DFT results

cubic perovskite CsHgF3 by GW (G0W0@PBEsol) → calculated Eg 2.5 eV
HfNbSe4, isolated sheet, cell parameters taken from HfVSe4 by DFT-PBE → workfunction 5.0 eV
hexagonal CdSe by PET-OMat-S (machine-learned potential) → lowest zone-centre optic mode frequency (negative when imaginary) 37.09 cm⁻¹
Al2Ni (Fm-3m), on the lattice of Al2Cu by WC → density of states within about 0.2 eV of the Fermi energy 0.451 states/eV per atom, mean Fermi speed 8.753 10⁵ m/s, highest spin moment of any atom 0.000 μB
Ta3Mo3Co7 (R3m) by DFT (LDA) → D_calc 12.81 g/cm3, average nearest-neighbor distance 2.438 Å, lattice parameter a 4.706 Å, c 25.21 Å, Ta-site bond distance averaged over the first neighbor shell 2.774 Å
SrPbNb2O6 (P4/mmm) by DFT (r2SCAN) (remark: without LO-TO splitting) → top zone-centre optical mode 615 cm⁻¹
ZrVMoSi6 (P2), ε_biax = +1.6% in the (001) plane, all other strains zero by PET-MAD-S 1.6 (machine-learned potential) → strain energy 8.937 meV/atom, mean in-plane stress σ∥ (positive = tensile) 6.184 GPa
GaBNP (P-6m2) by PET-OMAD-S+D3(BJ) (machine-learned potential) → atomic volume 15 A^3/atom
L10 TiAl by DFT-PBEsol → formation energy per atom -0.4 eV per atom [experiment: formation enthalpy = -72.7 kJ/mol]
TlBr, isolated sheet, in-plane εxx = εyy = +0.8% by PET-OMAD-S (machine-learned potential) (remark: without LO-TO splitting) → top zone-centre optical mode 109 cm⁻¹
LiBr (Fm-3m), on the lattice of LiCl by DFT-PBEsol → calculated direct gap Eg,dir 5.954 eV [experiment: unstrained LiBr (rock salt, Fm-3m): band gap = 7.6 eV (mostly low-temperature values)]
Sr2ZnBi2 (Ibam) by DFT (r2SCAN) → lattice parameter a 7.044 Å, length of lattice vector b 13.85 Å, c 6.919 Å, D_calc 6.480 g/cm3, average nearest-neighbor distance 3.009 Å, shortest Bi–X distance (X in the first shell) 2.830 Å
Pd2InSb (Pmma) by DFT (LDA) → formation energy per atom -0.4 eV per atom
mixed-valence perovskite CsAuI3, (100) biaxial strain, ε = +1.2% by MACE-MPA-0+D3(BJ) (machine-learned potential) → strain energy 0.805 meV/atom, mean in-plane stress σ∥ (positive = tensile) 0.252 GPa
ordered Cd0.5Zn0.5Se (P3m1) by HSE06@PBE → calculated Eg 1.6 eV [experiment: Cd0.5Zn0.5Se (alloy, F-43m): band gap = 2.1 eV (experimental value quoted from Adachi's 2009 compilation)]
VTa3Si4 (Pmm2), cell parameters taken from HfTa3Si4 by DFT-PBEsol → density of states within about 0.2 eV of the Fermi energy 0.464 states/eV per atom
Cd2PbSSe2 (I-4m2) by DFT-PBEsol → CBM effective mass 0.26 m₀
ordered AlAs0.6Sb0.4 (R3m) by DFT-PBE → atomic volume 26 A^3/atom
MgCd2CoO4 (P3m1) by DFT (LDA) (remark: not the ground state) → density of states within about 0.2 eV of the Fermi energy 0.476 states/eV per atom, spin polarization around the Fermi energy -83.41 %, highest spin moment of any atom 2.523 μB
Hf2N2O (P2_1/m) by MACE-MPA-0 (machine-learned potential) → formation energy per atom -2.3 eV per atom
GaAlP2 (Cm), -0.75% uniaxial strain along [010] by DFT-PBE → atomic volume 21 A^3/atom
In2Al2BAs5 (Cm), (001) biaxial strain, ε = -1% by DFT-PBEsol → strain energy 1.672 meV/atom, mean in-plane stress σ∥ (positive = tensile) -1.177 GPa
TiV4Si3 (I4/mcm), -1.2% biaxial strain in the (001) plane by DFT (r2SCAN) → perpendicular strain ε⊥ along the (001) normal 0.871 %
Ti (Fm-3m) by DFT-PBEsol → density of states within about 0.2 eV of the Fermi energy 1.654 states/eV per atom, mean Fermi speed 3.579 10⁵ m/s, Hill-averaged shear modulus GH 35.38 GPa, aggregate Young's modulus Y (VRH) 96.42 GPa, stiffness matrix element C11 139.0 GPa, stiffness matrix element C12 105.9 GPa [experiment: Ti (P63/mmc): shear modulus = 45 GPa; Ti (alpha, P63/mmc): Young's modulus = 105 GPa (polycrystal)]